Computed values

ordered GaSe0.75S0.25 (P6_3mc)
functional: HSE06 with spin-orbit coupling where it matters, at 300 K
HSE06 hole DOS mass: 0.78 m_e

Rh6Ti2H (Fm-3m)
functional: a learned potential, harmonic, on a structure that the potential relaxed and DFT didn't
MLIP-predicted lowest ω_opt(Γ) (< 0 if imaginary): 105 cm-1
highest Γ-point phonon frequency without LO-TO splitting (machine-learning potential): 709 cm-1
minimum phonon frequency over cell-doubling q-points with a machine-learned interatomic potential (negative values denote imaginary frequencies): 100 cm-1
wavenumber of the largest imaginary mode from a machine-learned force field (written as negative, 0 if absent): 0 cm-1
MLIP maximum phonon frequency: 713 cm-1
first moment of the normalised phonon DOS from a machine-learned potential: 244 cm-1

CuFeO3 (R-3), (0001) surface
functional: r2SCAN+U
surface energy γ: 1.2 J/m2

YMg2Au3 (P-3m1)
functional: r2SCAN
computed energy gap: 0.0 eV

CaLi4P2 (R-3m)
functional: r2SCAN
G: 41 GPa
E: 95 GPa

ScCuBa2O4 (P4/mmm)
functional: r2SCAN, on the structure from r2SCAN
ε_∞ (r2SCAN): 4.45

ordered MgTe0.8S0.2 (I-4m2)
functional: HSEsol
computed lowest direct bandgap: 2.99 eV
computed E_gap with SO coupling: 2.70 eV
crystal density: 3.61 g/cc
E_compound − E_competing phases: 39 meV per atom

FeCu3Na4O8 (P2/m)
functional: r2SCANh
remark: the magnetic order is undecided
magnetic moment per atom: 0.0 μB per atom

RuAsTe (P2_1/c)
functional: r2SCAN
crystal density: 8.43 g/cc
E_compound − E_competing phases: -50 meV per atom
cohesive energy per atom: 4.29 eV atom⁻¹
experiment: density = 8.58 g/cm³ (arsenopyrite type, 298 K, X-ray density)

Ba4KSb3O (I4/mcm)
functional: HSE06
computed lowest direct bandgap: 1.70 eV

Co3GdSi2 (Imma)
functional: r2SCAN+DMFT at 600 K with a fixed double counting
relative change in ρ at one-tenth of the assumed scattering rate: 87 %

CuCaAs (P6_3/mmc)
functional: strained cells' stresses (r2SCAN)
input longitudinal modulus for the AMSET calculation: 137 GPa

Sc2SbS (Pnma), (111) surface
functional: r2SCAN+rVV10
surface energy γ: 1.1 J/m2

Cr3GaMg2S8 (R-3m), temperature: 300, mass of: Ga, mass: 27.0
functional: Boltzmann equation in r2SCAN, with Ga's mass set to 27
remark: without scattering by spins
directionally averaged κ_L at 300 K from the r2SCAN phonon BTE with one element's mass altered: 14.43 W/m-K
r2SCAN Boltzmann-transport lattice thermal conductivity κ_l along the best-conducting direction at 300 K after mass substitution on one element: 15.21 W/m-K
lattice thermal conductivity along the least conductive direction at 300 K (BTE, r2SCAN, one element's atomic mass modified): 12.88 W/m-K
lattice thermal conductivity anisotropy κ_max/κ_min at 300 K with one element's mass changed (BTE, r2SCAN): 1.18
r2SCAN BTE isotope-pure κ_ph at T = 300 K, averaged over directions, with one element assigned a different mass: 14.62 W/m-K
a-axis lattice thermal conductivity κ_lat at 300 K with mass substitution on one element (r2SCAN, phonon BTE): 15.21 W/m-K

Zn2TaN3 (Cmc21)
functional: HSE06
magnetic moment per atom: 0.0 μB per atom

B20 RhSi (P2_13)
functional: PBEsol
formation enthalpy: -0.9 eV atom⁻¹
experiment: formation enthalpy = -122.17 kJ/mol

MnU (Fd-3m), (110) surface
functional: PBEsol
E_vac − E_F: 3.9 eV

HfAg2Te3 (C2/m)
functional: r2SCAN
bulk modulus B: 36 GPa

AuOsSc2 (Fm-3m)
functional: G0W0@r2SCAN
hot-electron lifetime at 2 eV (G0W0): 8.5 fs
G0W0 electron inelastic mean free path at 2 eV: 2.5 nm
G0W0 electron inelastic mean free path at 5 eV: 0.7 nm
inelastic lifetime τ of 2 eV holes in the G0W0 approximation: 9.4 fs
hole λ_inel (2 eV, G₀W₀): 2.1 nm

NdLiO2 (P2_1/c), temperature: 300, carriers: electrons, doping: 19
functional: r2SCAN's bands with HSE06's correction to the gap (without spin-orbit coupling)
remark: 4f levels left out
computed bandgap used in the calculation: 5.05 eV

Zr3Al2N (P4132), (211) surface
functional: r2SCAN
E_vac − E_F: 3.4 eV

Sn2Al2Ac3 (Immm)
functional: r2SCAN+rVV10
computed energy gap: 0.0 eV

Al2O3 (Pna2_1)
functional: Boltzmann equation in the hybrid HSE06
κ_C/(κ_P + κ_C) at 300 K (phonon BTE, HSE06): 13.25 %
highest-to-lowest directional ratio of lattice thermal conductivity κ_l at 300 K obtained by solving the BTE with HSE06: 1.34
lowest principal lattice thermal conductivity (LTC) at 300 K from an HSE06 phonon BTE calculation: 7.59 W/m-K
avg. phonon linewidth/frequency (300 K, BTE, HSE06): 1.26 %
orientation-averaged phonon thermal conductivity at 300 K calculated with the HSE06 hybrid functional: 8.5 W/m-K
experiment: Al2O3 (phase not stated): thermal conductivity = 40 W/(m K) (single crystal, 300 K)

CuGd3O6 (P-1)
functional: r2SCAN, with a whole hole
absorption cross-section at the first O K-edge peak with a full core hole: 0.400 Mb
O K-edge first-peak energy with a full core hole: 528.3 eV
energy of the first inflection in the oxygen K-edge XANES in the full core-hole (FCH) approximation: 527.9 eV
position of the oxygen K-edge absorption maximum in the full core-hole (FCH) approximation: 536.8 eV

pyrite-type MgSe2
functional: r2SCAN
formation enthalpy: -1.0 eV atom⁻¹

Hf3InC (Pm-3m)
functional: r2SCAN
bulk modulus B: 152 GPa

L12 Pt3Ag (Pm-3m)
functional: r2SCAN
formation enthalpy: 0.0 eV atom⁻¹

Ca5ZnO6 (C2/m)
functional: r2SCANh
mean atomic volume: 13 Å³ per atom

Ni4Fe3H (I4/mmm)
functional: r2SCAN
formation enthalpy: -0.1 eV atom⁻¹

In2Zn3Te6 (C2), temperature: 900, bands: hse06, carriers: holes, doping: 19
functional: r2SCAN's bands fitted to HSE06's (with spin-orbit coupling)
input bandgap (HSE06+SOC): 1.32 eV

SrSiO3 (R-3m)
functional: r2SCAN
mean atomic volume: 11 Å³ per atom
experiment: SrSiO3 (C2/c): volume = 14.87 Å³/atom (293 K, diffraction)

GaSbO4 (Cmmm)
functional: r2SCAN
G: 110 GPa
E: 281 GPa